formula, symmetry, theory, remark, enthalpy of formation [eV per atom], measured
NaLiNb2O6, R3, DFT (LDA), -, -2.93, -
ordered In₀.₅Al₀.₃₇₅Ga₀.₁₂₅P₀.₅As₀.₅, "P1, triclinic", PET-OMat-S (machine-learned potential), -, -0.35, -
PdBr₂, "R3̄m, rhombohedral", DFT (LDA), doubtful: it includes the strain energy of another functional's geometry, -0.44, PdBr2 (P21/c): formation enthalpy = -104.2 kJ/mol (298 K)
Cu₃In₂YO₆, "C2/m, monoclinic", MACE-MPA-0 (machine-learned potential), -, -1.66, -
ordered ZnS₀.₄Se₀.₄Te₀.₂, "Imm2, orthorhombic", DFT-r2SCAN, doubtful: it includes the strain energy of another functional's geometry, -0.82, -
Li2ClBr, P4/mmm, MACE-MPA-0 (machine-learned potential), -, -1.77, -
tetragonal HfO₂, -, AM05, doubtful: it includes the strain energy of another functional's geometry, -3.48, HfO2 (phase not stated): formation enthalpy = -1140 kJ/mol (298 K)
Pt2SSe2Te, Cm, PET-MAD-S 1.6 (machine-learned potential), -, -0.45, -
C54 TiSi2, Fddd, DFT-PBE, doubtful: it includes the strain energy of another functional's geometry, -0.55, "formation enthalpy = -170.9 kJ/mol, or -0.5904 eV/atom (powder, high-temperature calorimetry)"
Mo₂WTaP₄, "Amm2, orthorhombic", DFT-PBEsol, -, -0.74, -
Al₆P₂As₃Sb, "Cm, monoclinic", DFT-r2SCAN, -, -0.58, -
SnHfSi₂O₈, "Immm, orthorhombic", DFT-PBEsol, -, -2.61, -